{"formula": "NbW3", "sg": "P2/m", "xc": "LDA", "average DOS within approximately ±0.2 eV of the Fermi level [states/eV per atom]": 0.389, "average Fermi velocity [10⁵ m/s]": 7.907}
{"formula": "Sr2OCl2", "sg": "Cmmm", "case": "P = 1.5 GPa", "xc": "r²SCAN", "V/N [Å^3/atom]": 23.3}
{"formula": "Pt2S2SeTe", "sg": "P3m1", "xc": "r²SCAN+rVV10", "remark": "without LO-TO splitting", "highest Γ-point phonon frequency [1/cm]": 278}
{"formula": "InGaN2", "sg": "P3m1", "case": "(0001)-plane biaxial strain: +1%", "xc": "GGA-PBE", "a-axis length [Å]": 3.432, "c [Å]": 5.531, "calculated density [g/cc]": 6.255, "mean nearest-neighbour distance [Å]": 2.025, "shortest N–X distance (X in the first shell) [Å]": 1.949, "longest N–X distance (X = first-shell neighbor) [Å]": 2.201}
{"formula": "PdFe", "sg": "R-3m", "xc": "MACE-MPA-0 (machine-learned potential)", "bulk modulus B [GPa]": 164}
{"formula": "Al2AsSb", "sg": "R3m", "case": "(0001)-plane biaxial strain: +0.75%", "xc": "HSE06@PBE", "calculated energy band gap [eV]": 0.91}
{"formula": "MnTe", "sg": "Fm-3m", "measured": "MnTe (P63/mmc): volume = 25.20 Å³/atom (diffraction)", "xc": "GGA-PBEsol", "remark": "not the ground state", "V/N [Å^3/atom]": 21.9}
{"formula": "NbTi3C2Si2", "sg": "Pmm2", "xc": "PET-OMAD-S (machine-learned potential)", "enthalpy of formation [eV per atom]": -0.34}
{"formula": "lanthanum lutetium oxide", "sg": "R-3c", "case": "P = 4 GPa", "measured": "LaLuO3 (Pnma): optical gap = 5.6 eV (at an unstated temperature, on a single crystal)", "xc": "PBE0@PBE", "calculated energy band gap [eV]": 7.12}
{"formula": "hcp copper", "sg": "P63/mmc", "case": "P = 4.5 GPa", "measured": "Cu (Fm-3m) at ambient pressure: volume = 11.83 Å³/atom (diffraction)", "xc": "r²SCAN", "V/N [Å^3/atom]": 11.2}
{"formula": "GeSc2SeTe3", "sg": "Imm2", "case": "+1.5% uniaxial strain along [001], other dimensions held", "xc": "GGA-PBEsol", "mean nearest-neighbour distance [Å]": 2.759, "shortest Ge–X distance (X in the first shell) [Å]": 2.576, "longest Ge–X distance (X = first-shell neighbor) [Å]": 3.257}
{"formula": "HZO", "sg": "P-4m2", "case": "(001)-plane biaxial strain: +1.6%", "xc": "GGA-PBE", "relative change in the (001) interplanar spacing [%]": -0.595}
{"formula": "A15 Mo3Al", "sg": "Pm-3n", "case": "+2.4% biaxial strain in the (001) plane", "measured": "unstrained Mo3Al (Pm-3n): band gap = 0 eV (a metal, no gap)", "xc": "LDA (VWN)", "calculated energy band gap [eV]": 0.00}
{"formula": "CoF2", "sg": "P42/mnm", "case": "-1.2% biaxial strain in the (001) plane", "xc": "r²SCAN+rVV10", "calculated energy band gap [eV]": 1.70}
{"formula": "ReSeTe", "case": "sheet", "xc": "PET-OMAD-S (machine-learned potential)", "remark": "without LO-TO splitting", "highest Γ-point phonon frequency [1/cm]": 234}
{"formula": "lonsdaleite silicon", "case": "-2.25% (0001) biaxial strain, out-of-plane dimension fixed", "measured": "unstrained Si (4-layer polytype, P63/mmc): highest zone-centre phonon = 516 cm⁻¹ (powder, Raman at room temperature)", "xc": "MACE-MPA-0 (machine-learned potential)", "remark": "without LO-TO splitting", "highest Γ-point phonon frequency [1/cm]": 451}
{"formula": "monoclinic germanium phosphide", "sg": "C2/m", "measured": "formation enthalpy = -21 kJ/mol (298.15 K)", "xc": "PET-MAD-S 1.6 (machine-learned potential)", "remark": "doubtful: it includes the strain energy of another functional's geometry", "enthalpy of formation [eV per atom]": 0.00}
{"formula": "Cd4TeS3", "sg": "P-43m", "case": "+0.8% uniaxial strain along [111]", "xc": "LDA", "V/N [Å^3/atom]": 26.6}
{"formula": "Ti3Nb", "sg": "Imm2", "case": "(100)-plane biaxial strain: -2%", "xc": "GGA-PBE", "longest Ti–X distance (X = first-shell neighbor) [Å]": 2.996, "relative change in the (100) interplanar spacing [%]": 1.423}
{"formula": "InAlP2", "sg": "P3m1", "case": "(11-20)-plane biaxial strain: +2%", "measured": "Al0.5In0.5P (alloy, F-43m): smallest direct gap = 2.61 eV (film, 6e+17 carriers per cm³, p-type cladding layer in laser structure, photoreflectance)", "xc": "PBE+D3(BJ)", "calculated energy band gap [eV]": 1.26}
{"formula": "Ca2CoAsO6", "sg": "C2/m", "xc": "PBE+U", "enthalpy of formation [eV per atom]": -2.32}
{"formula": "IrSn2", "sg": "Fm-3m", "case": "at 2 GPa", "measured": "IrSn2 (fluorite, Fm-3m) at ambient pressure: a = 6.34 Å (298 K)", "xc": "GGA-PBEsol", "a-axis length [Å]": 6.306, "calculated density [g/cc]": 11.38, "mean nearest-neighbour distance [Å]": 2.731, "shortest Sn–X distance (X in the first shell) [Å]": 2.731, "longest Sn–X distance (X = first-shell neighbor) [Å]": 2.731, "dilatation ΔV/V [%]": -1.459}
{"formula": "C15 ScCo2", "xc": "GGA-PBEsol", "average DOS within approximately ±0.2 eV of the Fermi level [states/eV per atom]": 1.280, "spin polarization near the Fermi level [%]": -26.99, "Hill shear modulus [GPa]": 61.75, "polycrystalline Young's modulus (Hill) [GPa]": 151.6, "stiffness matrix element C11 [GPa]": 160.6, "stiffness matrix element C12 [GPa]": 58.58}
{"formula": "trigonal Te", "sg": "P3121", "case": "-0.75% uniaxial strain along [11-20]", "measured": "unstrained Te (P3121): volume = 33.99 Å³/atom (diffraction)", "xc": "LDA", "V/N [Å^3/atom]": 32.0}
{"formula": "zirconium dialuminide", "sg": "P6/mmm", "xc": "PET-OMAD-S (machine-learned potential)", "V/N [Å^3/atom]": 17.7}
{"formula": "TiV3O8", "sg": "P2/m", "xc": "AM05", "total magnetic moment per atom [μ_B/atom]": 0.25}
{"formula": "HfSi7C8", "sg": "P3m1", "xc": "GLLB-SC", "m_e* [m0]": 1.47}
{"formula": "NiCuAl3", "sg": "P3m1", "xc": "PET-OMat-S (machine-learned potential)", "bulk modulus B [GPa]": 120}
{"formula": "Ta2NbTiN4", "sg": "P3m1", "xc": "PET-OMat-S (machine-learned potential)", "V/N [Å^3/atom]": 10.5}
{"formula": "Sn2ScTaO6", "sg": "Fm-3m", "case": "at 20 GPa", "xc": "HSE", "calculated smallest direct gap [eV]": 2.650}
{"formula": "AuPd2Ge", "sg": "Fm-3m", "xc": "WC", "average DOS within approximately ±0.2 eV of the Fermi level [states/eV per atom]": 0.580, "average Fermi velocity [10⁵ m/s]": 6.145}
{"formula": "spinel magnesium ferrite", "measured": "ordered moment = 2.48 μB (spinel, for Fe, Fe3+ on octahedral B site, 14 mol% Mg on A sites, neutron diffraction)", "xc": "LDA", "remark": "not the ground state", "average DOS within approximately ±0.4 eV of the Fermi level [states/eV per atom]": 0.485, "spin polarization near the Fermi level [%]": 1.89, "largest on-site spin moment [μB]": 4.080}